Computed values

Calculations on CdZn2S3 (P31m) with PET-OMat-S (machine-learned potential) yield a formation energy of -0.74 eV/atom.

With MACE-MPA-0 (machine-learned potential), we obtain for Na2CdZn3AlGaTe8 (P1, no. 1) a formation energy of -0.56 eV/atom.

With vdW-DF, we obtain for SrMg2Si2 (I4/mmm) a formation energy of -0.40 eV/atom.

Calculations on AgPdAu6 (I4/mmm, no. 139) with MS0 yield a formation energy of -0.06 eV/atom.

With HSE06, we obtain for Sc2InN3 (Pmmm, no. 47) a formation energy of -1.27 eV/atom.

Calculations on Nb2TaVC4 (R-3m) with r2SCAN+SOC yield a formation energy of -0.65 eV/atom.

With LDA, we obtain for BaMgAu2Si2 (P-3m1, no. 164) (remark: doubtful: it includes the strain energy of another functional's geometry) a formation energy of -0.55 eV/atom.

Calculations on Ba4SrAu2S2O6 (C2/m, no. 12) with r2SCAN yield a formation energy of -1.91 eV/atom.

With r2SCAN, we obtain for Cu6Ge2S (P-62m) a formation energy of 0.12 eV/atom.

With vdW-DF2, we obtain for BaSr2La3N3O3 (Cm) a formation energy of -2.47 eV/atom.

Calculations on SrNi2Cu3 (P6/mmm, no. 191) with WC yield a formation energy of -0.04 eV/atom.

With HSE06, we obtain for MnNiF6 (R-3, no. 148) a formation energy of -2.46 eV/atom.

Calculations on TaRh (P4/mmm, no. 123) with r2SCAN+rVV10 yield a formation energy of -0.50 eV/atom.

With SCAN+rVV10, we obtain for PdBi2 (Pa-3, no. 205) a formation energy of -0.21 eV/atom.

With SevenNet-l3i5 (machine-learned potential), we obtain for SrLa2TiO6 (R-3) a formation energy of -3.20 eV/atom.

With HSE06, we obtain for PdTeSe (Pmn21) (remark: doubtful: it includes the strain energy of another functional's geometry) a formation energy of -0.31 eV/atom.

With LDA, we obtain for CdIn2GeSb4 (I-42m, no. 121) a formation energy of -0.02 eV/atom.

Calculations on Ni2InSn (P4/mmm, no. 123) with r2SCAN yield a formation energy of -0.03 eV/atom.

With PBEsol, we obtain for BaCaS4 (P2/c, no. 13) a formation energy of -1.42 eV/atom.

Calculations on CsRbKP (F-43m, no. 216) with PBEsol yield a formation energy of -0.16 eV/atom.

Calculations on ZrSnO4 (I-4m2, no. 119) with RPA@r2SCAN yield a formation energy of -2.71 eV/atom.

With PBEsol, we obtain for SrAs2SeS3 (P1, no. 1) (remark: doubtful: it relaxed to a cell whose proportions differ from the given one's by over 8%) a formation energy of -0.67 eV/atom.

Calculations on Mg3Au4Sn (Im-3m, no. 229) with HSE06 (remark: doubtful: it includes the strain energy of another functional's geometry) yield a formation energy of -0.43 eV/atom.

With r2SCAN+D3(BJ)-ATM, we obtain for Ba2Ag2Se3 (C2/m, no. 12) (remark: doubtful: it includes the strain energy of another functional's geometry) a formation energy of -1.41 eV/atom.

Calculations on BaCuF4 (P4/mbm, no. 127) with r2SCAN yield a formation energy of -3.00 eV/atom.

Calculations on MgHfN2 (R-3m, no. 166) with RPA@r2SCAN yield a formation energy of -1.60 eV/atom.

Calculations on ZrPdGeSi (Pmn21) with r2SCAN yield a formation energy of -0.56 eV/atom.

Calculations on Y3Zn (P4/mmm, no. 123) with MS2 yield a formation energy of -0.16 eV/atom.

With PET-OMAD-S (machine-learned potential), we obtain for TaAu (P4/nmm, no. 129) a formation energy of -0.12 eV/atom.

In the lab, CrB2 (P6/mmm) shows a formation enthalpy of -119.4 kJ/mol (298 K, solute-solvent drop calorimetry). Calculations on CrB2 (R-3m) with HSE06 yield a formation energy of -0.08 eV/atom.

Calculations on RuGe2 (I4/mcm) with HSE06 yield a formation energy of -0.21 eV/atom.

With optB88-vdW, we obtain for ZnGa2 (Fm-3m, no. 225) a formation energy of 0.02 eV/atom.